DFT results

## GeSi2N4 [Cc], +1% uniaxial strain along [010], other dimensions held
GFN1-xTB (tight binding) results
strain energy: 1.056 meV per atom
σ<sub>uniaxial</sub> (tensile > 0): 3.088 GPa

## face-centered cubic platinum
DFT-r2SCAN results
atomic volume: 15.3 Å3/atom
measured: volume = 15.08 Å³/atom (diffraction)

## WS2 [P63/mmc], +1.5% biaxial strain in the (0001) plane
DFT (LDA) results
atomic volume: 17.5 Å3/atom
measured: unstrained WS2 (P63/mmc): volume = 17.68 Å³/atom (diffraction)

## PbGe<sub>4</sub>Se<sub>3</sub>Te<sub>2</sub> [#160]
PET-OMAD-S (machine-learned potential) results
remark: without LO-TO splitting
maximum zone-center phonon frequency (no LO-TO splitting): 180 cm-1

## YbMnO2 [R-3m]
PET-OMat-S (machine-learned potential) results
remark: not the ground state
C<sub>44</sub>: 33.81 GPa
polycrystalline Poisson's ratio ν (Hill average): 0.315
v<sub>L</sub> (polycrystal): 4.434 km/s
transverse wave speed c<sub>T</sub> in a polycrystalline solid: 2.303 km/s
Debye temperature from elastic wave velocities: 331.5 K

## Ga3PAs2 [P3m1], P3m1 order with 33% unlike pairs
DFT-PBEsol results
total-energy difference E − E(ordered P63mc): 0.004 meV per atom

## lanthanum titanium nickel oxide La<sub>2</sub>TiNiO<sub>6</sub> [#123]
DFT-PBEsol results
atomic volume: 11.5 Å3/atom

## calcium selenate (CaSeO<sub>4</sub>) [#88], lattice fixed to that of CaMoO<sub>4</sub>
DFT-PBEsol results
mean nearest-neighbour distance: 1.798 Å
average Se-site bond length (4 nearest neighbors): 1.665 Å

## thallium bismuth molybdenum oxide TlBiMo<sub>2</sub>O<sub>6</sub> [#25]
DFT (LDA) results
D(E) averaged from about 0.2 eV below to about 0.2 eV above E<sub>F</sub>: 0.305 states/eV per atom

## barium tin tantalum oxide Ba<sub>3</sub>SnTa<sub>2</sub>O<sub>9</sub> [#164]
DFT-PBEsol results
remark: doubtful
average electron effective mass: 1.34 m_0

## ordered Sn<sub>0.2</sub>Ge<sub>0.4</sub>Si<sub>0.4</sub> [#8], biaxially strained by +1% in the (001) plane
DFT-PBEsol results
remark: doubtful: the gap is so narrow that the bands may be inverted
average electron effective mass: 0.24 m_0

## hafnium tantalum molybdenum carbide HfTaMoC<sub>3</sub> [#164], under 20 GPa
DFT-PBEsol results
D(E) averaged from about 0.4 eV below to about 0.4 eV above E<sub>F</sub>: 0.326 states/eV per atom

## Li2AgCl3 [Immm]
DFT-PBEsol results
static relative permittivity: 19.0

## PdNi<sub>3</sub> intermetallic [#47]
SCAN results
computed electronic band gap: 0.00 eV

## BNT (NaBiTi<sub>2</sub>O<sub>6</sub>) [#12]
DFT-PBEsol results
formation energy from the elements: -2.48 eV/atom

## Ba3AsPO8 [R3m], +3% uniaxial strain along [0001]
DFT-PBE results
average electron effective mass: 0.50 m_0